Crystal  Space group  System  expt.  Theory  Volume [Å³ per atom]
SbNbO4  Cmmm, orthorhombic  external pressure of 12 GPa  SbNbO4 (Pna21) at ambient pressure: volume = 13.47 Å³/atom (diffraction)  DFT-r2SCAN  12.5